r2SCAN-L gives Cu2SrO2 (I4_1/amd, #141) (uniaxial [110] strain of +2.25%) a calculated energy gap of 2.0 eV. In experiments on unstrained Cu2SrO2 (tetragonal, I41/amd), the band gap is 3.3 eV (direct).

HSE06+D3 gives ZrSe3 (P21/m) (+2.25% shear strain between [010] and [100]) a calculated smallest direct gap of 1.276 eV, a total energy per atom referenced to zero strain of 1.031 meV atom⁻¹ and a τ_shear of 0.624 GPa.

HSEsol gives Ge2SnSi3C6 (P1, #1) a calculated energy gap of 0.9 eV.

SCC-DFTB+LJ (tight binding) predicts that C22H12N2O2S (P-1) has a calculated energy gap of 1.6 eV.

TPSSh predicts that AlKFr2Cl6 (Fm-3m, #225) has a photon energy at which the absorption coefficient reaches 10 μm⁻¹ of 7.089 eV, a reflectivity at 589 nm of 6.764 %, a real refractive index (589 nm) of 1.703, an extinction coefficient at 589 nm of 0.000, a real refractive index (193 nm) of 2.029 and an extinction coefficient at 193 nm of 0.074.

GGA-PBEsol gives HfTi2VO8 (C222) (+1.6% biaxial strain in the (100) plane, other dimensions held) a net spin moment of 0.1 μB per atom.

PBEsol+D3(BJ) gives AlNaTe2 (P-3m1, #164) a hole conductivity effective mass (directional harmonic mean) of 0.354 m₀, an isotropic shear modulus μ (Hill approximation) of 26.49 GPa, a Young's modulus (Voigt–Reuss–Hill average) of 66.02 GPa, an elastic stiffness constant C11 of 92.61 GPa and an elastic stiffness constant C12 of 32.43 GPa.

r2SCAN+D3(BJ) predicts that VBr2I (Ama2, #40) (parallel spins) has a largest single-site spin moment (m_max) of 1.897 μ_B.

optB88-vdW predicts that Ti4IrNiAl6 (Imm2) has a density of states within about 0.4 eV of the Fermi energy of 0.704 states/eV per atom.

PET-OMat-S (machine-learned potential) predicts that Au5Nb (Cmmm, #65) (-1% (001) biaxial strain) has a total energy per atom referenced to zero strain of 1.093 meV atom⁻¹ and a mean biaxial stress (tension positive) of -0.944 GPa.

PET-OMat-S (machine-learned potential) predicts that Zn2NiCo11Ru2 (I4/mmm, #139) (-2% (001) biaxial strain) has a V/N of 11 Å3/atom.

PET-MAD-S 1.6 (machine-learned potential) gives GaIn2P3 (Immm, #71) a lowest zone-center optical phonon frequency (negative if imaginary) of -98.17 1/cm.

PET-OMat-S (machine-learned potential) predicts that CoFe2Cu3 (Pm, #6) has a heat of formation of 0.2 eV atom⁻¹.

mBEEF predicts that AlInPSb (P2_1/m, #11) (remark: doubtful: it includes the strain energy of another functional's geometry) has a heat of formation of -0.1 eV atom⁻¹.

TASK gives Rb2CsNbO4 (I-42m) (remark: doubtful) a hole conductivity effective mass (directional harmonic mean) of 7.221 m₀.

revTPSS predicts that AgNiB2F8 (P-3m1, #164) has a net spin moment of 0.1 μB per atom.

rVV10 predicts that C22H15I2O6P (P1, #1) has a bulk modulus K of 12 GPa.

HSE gives GaNi9Sc2 (P4/mmm, #123) (remark: doubtful: it includes the strain energy of another functional's geometry) a heat of formation of -0.4 eV atom⁻¹.

MS0 gives TiCr2NiSe6 (R3, #146) a net spin moment of 0.4 μB per atom.

rVV10 gives CoMn2Ge (P4/mmm, #123) (+3% (001) biaxial strain) a net spin moment of 1.4 μB per atom. Experiment gives unstrained CoMn2Ge (F-43m) a saturation moment per atom of 0.7475 μB (polycrystal, 5 K, SQUID).

SevenNet-l3i5 (machine-learned potential) predicts that VAg3S3Te (R3m, #160) has an elastic stiffness constant C44 of 4.93 GPa, a Poisson's ratio (Voigt–Reuss–Hill average) of 0.381, a longitudinal wave speed c_L in a polycrystal of 2.688 km/s, a v_t (polycrystal) of 1.179 km/s and a Debye temperature from elastic wave velocities of 129.6 K.

SCAN predicts that Al5FeHf (P4/mmm, #123) (under an applied pressure of 5 GPa) has a density of states within about 0.2 eV of the Fermi energy of 0.367 states/eV per atom.

MACE-MPA-0 (machine-learned potential) gives RhRuSr8O12 (R-3, #148) an elastic stiffness constant C44 of 44.78 GPa, a Poisson's ratio (Voigt–Reuss–Hill average) of 0.292, a longitudinal wave speed c_L in a polycrystal of 5.293 km/s, a v_t (polycrystal) of 2.869 km/s and a Debye temperature from elastic wave velocities of 384.7 K.

vdW-DF-cx predicts that NaK3ZrSe2S2 (Cmm2) has a calculated smallest direct gap of 2.583 eV.

TASK predicts that Al7P6Sb (Cm, #8) (under an applied pressure of 1 GPa) (remark: doubtful) has an average electron effective mass of 0.32 m₀.

GGA-PBEsol predicts that AuRbSe (Cmcm, #63) has a d_max from Rb to its first coordination shell of 4.076 Å.

r2SCAN+rVV10 predicts that helium (Fm-3m, #225) (under an applied pressure of 4 GPa) has an average electron effective mass of 0.83 m₀.

LDA gives PdFeSe4 (C2/m, #12) (spin spiral, turn angle 120°) (remark: doubtful) a total energy with respect to the ferromagnetically initialised state of 19.14 meV per Fe atom.

WC gives InHgAs (C2/m, #12) a density of states within about 0.2 eV of the Fermi energy of 0.323 states/eV per atom.

GGA-PBEsol gives ZnAgCuSiSe2Te2 (C2, #5) a heat of formation of -0.2 eV atom⁻¹.

r2SCAN+D4 gives Cs2UO4 (Cmmm) (remark: doubtful) an average electron effective mass of 6.44 m₀.

HSE predicts that Mn4NiC2As (P-6m2) (-0.8% biaxial strain in the (11-20) plane) has a net spin moment of 1.4 μB per atom.